We ran SevenNet-0 (machine-learned potential) on CuAu-I ordered InGaAs2 (space group P-4m2) and found that its elastic constant C44 is 23.70 GPa, its Poisson's ratio (Hill average) is 0.308, its Vickers hardness (empirical estimate) is 3.161 GPa, its longitudinal speed of sound in a polycrystal is 3.808 km/s, its transverse speed of sound in a polycrystal is 2.005 km/s and its elastic Debye temperature is 223.4 K. We ran PBEsol on InAlPAs (space group P3m1) and found that its lattice constant a is 4.063 Å, its lattice constant c is 6.722 Å, its density is 4.281 g/cm³ and its mean distance to the nearest neighbour is 2.472 Å. When trigonal hafnium tantalum aluminum carbide (HfTaAlC) (space group P-3m1, no. 164) is calculated with PBEsol (remark: doubtful: it includes the strain energy of another functional's geometry), the formation energy is -0.69 eV per atom. We ran PBE on hexagonal lanthanum antimonide (La5Sb3) (space group P63/mcm, no. 193) (fixed La5Pb3 cell) and found that its mean distance to the nearest neighbour is 3.326 Å and its mean distance from the Sb site to its 11 nearest neighbours is 3.613 Å. We ran optB88-vdW on tetragonal Mn-Fe-Pd compound Mn2FePd (space group P4/mmm, no. 123) and found that its formation energy is 0.04 eV per atom. We ran PET-OMat-S (machine-learned potential) on rhombohedral Hf2Ti2C3N (space group R-3m, no. 166) and found that its bulk modulus is 236 GPa. We ran r2SCAN on rhombohedral Ir-Cu-Al compound IrCu6Al (space group R-3m, no. 166) ((0001)-plane biaxial strain: -1%) and found that its strain normal to the (0001) plane is 0.770 %. When monoclinic zirconium tungsten titanium silicide (Zr2WTiSi4) (space group Pm, no. 6) is calculated with LDA, the volume is 15.4 Å³ per atom. In experiments on CuAlO2 (rhombohedral delafossite, R-3m) at ambient pressure, the highest zone-centre phonon is 767.2 cm⁻¹ (Raman spectroscopy). We ran PBEsol on 2H delafossite copper aluminum oxide (pressurized to 10 GPa) (remark: without LO-TO splitting) and found that its highest zone-center phonon is 880 cm⁻¹. When orthorhombic niobium ruthenium iridium oxide (NbRu2IrO8) (space group Cmm2, no. 35) is calculated with PBE, the density of states within about 0.4 eV of the Fermi level is 0.470 states/eV per atom. When hexagonal zirconium cadmium aluminum carbide (Zr4CdAlC2) (space group P-6m2, no. 187) ((0001)-plane biaxial strain: -0.75%) is calculated with PET-OMAD-S (machine-learned potential), the energy relative to the unstrained cell is 1.492 meV/atom and the mean in-plane stress, positive in tension is -1.827 GPa. When rhombohedral ordered In0.25Ga0.5Al0.25Sb (space group R3m, no. 160) (+2% biaxial (11-20) strain at constant perpendicular cell length) is calculated with PBE+D3, the energy relative to the unstrained cell is 8.675 meV/atom and the mean in-plane stress, positive in tension is 2.093 GPa.